1. SnNiCe [Pnma]: the Hubbard-I limit (on PBEsol, with multiplets scaled to measurement) f-ion valence in the Hubbard-I approximation 3, Hubbard-I charge-transfer energy ΔCT (filled bands → f shell) 3.8 eV
2. SmNa3Br6 [R-3]: the Hubbard-I limit (on PBEsol, with multiplets scaled to measurement) f-ion valence in the Hubbard-I approximation 3, Hubbard-I charge-transfer energy ΔCT (filled bands → f shell) 2.7 eV
3. double perovskite SmBa2SbO6: the Hubbard-I limit (on PBEsol, with multiplets scaled to measurement) f-ion valence in the Hubbard-I approximation 3, Hubbard-I charge-transfer energy ΔCT (filled bands → f shell) 4.5 eV
4. NdThP3Se [P21/m]: the Hubbard-I limit (on PBEsol, with multiplets scaled to measurement) f-ion valence in the Hubbard-I approximation 3, Hubbard-I charge-transfer energy ΔCT (filled bands → f shell) 2.9 eV